Formula & Symmetry & Case & Method & Computed lowest direct band-gap energy E$_{dir}$ [eV] & measured \\
\hline
O$_6$Si$_2$Sn & C222, orthorhombic & +3% strain along the [010] axis, no transverse cell relaxation & GGA-PBE & 3.199 & - \\
scandium copper indium oxide (ScCu$_2$InO$_4$) & P$\bar{3}$m1, trigonal & - & LDA+U & 1.669 & - \\
yttrium indium gallium oxide (Y$_2$InGaO$_6$) & R3, rhombohedral & - & GGA-PBEsol & 3.026 & - \\
Cu2InAlO4 & P-3m1 & +2.4% uniaxial strain along [1-100] & HSE03 & 2.886 & - \\
ordered MoS$_{0.5}$Se$_{1.5}$ & P$\bar{6}$m2, hexagonal & - & DFT-LDA & 0.938 & - \\
zirconium platinum sulfide (ZrPtS$_4$) & P2/m, monoclinic & - & PBE+D3(BJ) & 0.820 & - \\
RbAlO2 & Fd-3m & on the lattice of CsAlO2 & GGA-PBEsol & 3.225 & - \\
ordered SrI$_{0.25}$Cl$_{1.75}$ & Pm, monoclinic & in the Ba$_4$ICl$_7$ lattice & HSE06@PBE & 5.676 & - \\
As$_2$Ga$_3$P & I$\bar{4}$m2, tetragonal & - & PBE0 & 2.031 & - \\
platinum palladium fluoride (PtPdF$_8$) & C2, monoclinic & -0.5% [100] uniaxial strain & HSE06@PBE & 2.447 & - \\
ClCsI$_2$Pb & Pmmm, orthorhombic & at 4 gigapascals & HSE & 3.112 & - \\
In2AlAs3 & I-4m2 & - & HSE03 & 0.707 & - \\
strontium palladium oxide (Sr$_2$PdO$_3$) & Immm, orthorhombic & +1.2% biaxial strain parallel to (001) & r²SCAN & 0.752 & - \\
indium gallium aluminum nitride (InGa$_2$Al$_5$N$_8$) & P$\bar{4}$2m, tetragonal & - & r²SCAN & 2.870 & - \\
Pb2BiNbO6 & Amm2 & +1% uniaxial strain along [001] & GGA-PBE & 1.995 & - \\
ordered Ge$_{0.5}$Si$_{2.5}$N$_4$ & R$\bar{3}$m, rhombohedral & - & PBE0@PBE & 4.479 & - \\
calcium gallium tin oxide (CaGa$_2$SnO$_6$) & R$\bar{3}$, rhombohedral & at 3 gigapascals & PBE0@PBE & 5.964 & - \\
SiGe & R-3m & -1% biaxial strain in the (0001) plane & HSE & 1.191 & - \\
InGaAl2O6 & R3 & - & DFT-LDA & 3.044 & - \\
S$_3$SeTe$_2$Zn$_6$ & P3m1, trigonal & +0.8% biaxial strain parallel to (0001) & HSE06@PBE & 1.268 & - \\
PbSnO2 & - & sheet, +1% uniaxial strain in its plane, at right angles to a shortest lattice vector & GGA-PBE & 2.533 & - \\
Ba2PbHf3O9 & P4/mmm & +1.5% biaxial strain in the (110) plane, other dimensions held & GGA-PBEsol & 3.213 & - \\
Cd$_5$S$_2$SeTe$_2$ & I$\bar{4}$m2, tetragonal & - & r²SCAN+D4 & 0.827 & - \\
Ga3AlO6 & Cm & +1.6% uniaxial strain along [010] & HSE06@PBE & 4.118 & Al0.5Ga1.5O3 (alloy, monoclinic beta, C2/m): band gap 5.15 eV (film, XPS energy loss onset) \\